First-principles data

Task: estimate the LAK result for Ga$_2$AuCuSc$_2$ (Pmc2$_1$, orthorhombic) (remark: doubtful: it includes the strain energy of another functional's geometry).
Answer: E$_f$ -0.61 eV per atom

Q: What does hybrid DFT (HSE06) give for RhNaSe$_2$ (R3m, rhombohedral) (remark: doubtful: it includes the strain energy of another functional's geometry)?
A: The E$_f$ is -0.90 eV per atom.

Q: What does DFT (PBEsol) give for a neutral Ir vacancy in Sc5IrPt4 (P4/mmm) (40-atom cell, from the pure elements)?
A: The defect formation energy is 1.87 eV.

Task: estimate the mBEEF result for SnMg$_2$SiAs$_4$ (I-4, tetragonal).
Answer: calculated widest gap in the density of states around E$_F$ 1.607 eV and calculated ε(lowest unoccupied) − ε(highest occupied) 1.607 eV

Q: What does HISS give for a (110) slab of CoRhHfSc (F-43m, cubic) (film 8.9 angstroms in thickness)?
A: The net spin moment is 0.14 μ_B/atom.

Task: estimate the DFT (r2SCAN) result for a (100) slab of NbRb$_2$O$_3$F (I4mm, tetragonal) (film 8.0 angstroms in thickness).
Answer: calculated min. direct gap 4.080 eV

Task: estimate the DFT (r2SCAN) result for a (11-20) slab of MoTi$_3$C$_3$N (R3m, rhombohedral) (film 7.6 angstroms in thickness).
Answer: specific surface energy 3.25 J m⁻²

Task: estimate the r2SCAN+SOC result for a neutral C interstitial in Hf2InN (P63/mmc) (32-atom cell, from the pure elements) (remark: doubtful: it includes the strain energy of another functional's geometry).
Answer: defect formation energy 1.45 eV

Task: estimate the HSE03 result for InK$_3$Br$_4$ (I4/mmm, tetragonal).
Answer: CBM effective mass 0.43 m_e

Q: What does DFT (r2SCAN) give for Fe substituting for Cu in Pd7Cu (Fm-3m) (1 in 4)?
A: The degree of spin polarisation around E$_F$ is -34.50 % and the maximum local spin moment is 3.673 Bohr magnetons.

Task: estimate the DFT (PBEsol) result for Nb2V2CN3 (P3m1).
Answer: DOS near E$_F$ (about ±0.2 eV) 0.420 states/eV per atom, VRH shear modulus G 184.8 GPa, polycrystalline Young's modulus (Hill) 467.0 GPa, second-order elastic constant C$_{11}$ 590.7 GPa, second-order elastic constant C$_{12}$ 202.8 GPa and second-order elastic constant C$_{13}$ 175.5 GPa

Task: estimate the r2SCAN+SOC result for neutral V$_{\mathrm{Ti}}$ in Ti$_2$Zr$_3$Mg (P4/mmm, tetragonal) (calculated in a cell of 24 atoms).
Answer: DOS near E$_F$ (about ±0.4 eV) 1.015 states/eV per atom

Task: estimate the hybrid DFT (HSE06) result for a neutral P vacancy (next to 2 Ga and 2 In) in In6Ga2P3As5 (P1) (32-atom cell, from the pure elements) (remark: doubtful: it includes the strain energy of another functional's geometry).
Answer: defect formation energy 3.10 eV

Q: What does DFT (r2SCAN) give for Ge substituting for Au in L12 AuCu3 (Pm-3m) (1 in 8)?
A: The DOS near E$_F$ (about ±0.4 eV) is 0.288 states/eV per atom.

Task: estimate the MACE-MPA-0 (machine-learned potential) result for Al$_2$Zn$_3$Se$_6$ (R3, rhombohedral).
Answer: incompressibility 46 GPa

Task: estimate the DFT (r2SCAN) result for Ca$_{\mathrm{Ba}}$ (site 2 of 2) in GaBaGe (P6$_3$/mmc, hexagonal) (1-in-12 replacement).
Answer: lattice parameter a 4.323 angstrom, c-axis length 20.39 angstrom, doped-site bond distance d$_{avg}$, averaged over the 12 nearest neighbours 3.475 angstrom and relative change in mean atomic volume -1.520 %

Task: estimate the PBEsol+SOC result for a (10-10) slab of Fe$_6$SiGe$_2$ (P-62m, hexagonal) (film 5.6 angstroms in thickness).
Answer: net spin moment 1.43 μ_B/atom

Task: estimate the DFT (LDA) result for the (11-20) surface of CoNi (P-6m2) (7.4 Å film).
Answer: DOS near E$_F$ (about ±0.2 eV) 1.476 states/eV per atom, degree of spin polarisation around E$_F$ -80.17 % and maximum local spin moment 1.869 Bohr magnetons

Q: What does DFT (r2SCAN) give for AuPdTi (I4mm, tetragonal)?
A: The V/N is 16.0 Å³/atom.

Task: estimate the DFT (r2SCAN) result for HgCdMg$_2$Te$_2$Se$_2$ (P1, triclinic).
Answer: CBM effective mass 0.15 m_e

Q: What does MS0 give for Ge$_3$Bi$_{12}$Si$_2$Te$_{19}$ (P31m, trigonal) (intermediate defect pair) (remark: doubtful: it includes the strain energy of another functional's geometry)?
A: The binding energy E$_b$ of the defect pair (negative for attraction) is -0.562 eV.

Q: What does HSEsol give for M-YTaO4 (C2/c)?
A: The calculated min. direct gap is 5.835 eV.
In experiments on YTaO4 (C2/c), the optical gap is 5.0 eV (single crystal, absorption edge from Tauc plots of polarized transmittance).

Task: estimate the HSEsol result for a nanosheet of SrGe$_2$As$_2$ (R-3m, rhombohedral) (3-layer).
Answer: calculated band gap 0.26 eV

Task: estimate the hybrid DFT (HSE06) result for a neutral Ta vacancy (6-fold site) in KTaO3 (C2/c) (40-atom cell, from the pure elements) (remark: doubtful: it includes the strain energy of another functional's geometry).
Answer: defect formation energy 13.19 eV

Task: estimate the DFT (LDA) result for VHf$_2$S$_3$Se$_3$ (Cm, monoclinic) (remark: doubtful: it includes the strain energy of another functional's geometry).
Answer: E$_f$ -1.28 eV per atom

Task: estimate the DFT (r2SCAN) result for a neutral Ti vacancy in HfTiMoCo (F-43m) (32-atom cell) (remark: doubtful).
Answer: avg. 1NN radial relaxation around the defect (+ outward, − inward) -0.020 angstrom and maximum atomic displacement in the host lattice 0.102 angstrom

Task: estimate the SOGGA11 result for Ge$_{\mathrm{C}}$ (site 1 of 2) in Ta$_4$ZrC$_3$ (P6$_3$/mmc, hexagonal) (x_Ge = 5.56%).
Answer: DOS near E$_F$ (about ±0.4 eV) 0.529 states/eV per atom

Q: What does DFT (r2SCAN) give for MgRh2Zn (P4/mmm)?
A: The lattice parameter a is 4.271 angstrom and the c-axis length is 3.049 angstrom.

Q: What does hybrid DFT (HSE06) give for ζ-Fe2N-type W$_2$C?
A: The DOS near E$_F$ (about ±0.4 eV) is 0.381 states/eV per atom.

Task: estimate the DFT (PBEsol) result for neutral V$_{\mathrm{Ag}}$ (site 1 of 2) in Zn$_3$Ag$_4$ (I4/mmm, tetragonal) (calculated in a cell of 35 atoms) (remark: doubtful).
Answer: DOS near E$_F$ (about ±0.4 eV) 0.282 states/eV per atom

Task: estimate the DFT (PBEsol) result for FeRu2Ir8 (Cm) (remark: not the ground state).
Answer: crystal density 19.84 g/cm³, mean NN distance 2.658 angstrom, lattice parameter a 8.488 angstrom, b lattice parameter 3.796 angstrom, c-axis length 9.669 angstrom and β (conventional cell) 105.3 °

Q: What does DFT (PBEsol) give for W$_{\mathrm{Ta}}$ in ScGe$_2$TaO$_8$ (I-4, tetragonal) (1-in-4 replacement)?
A: The total magnetization of the cell is 1 Bohr magnetons and the maximum local spin moment is 0.543 Bohr magnetons.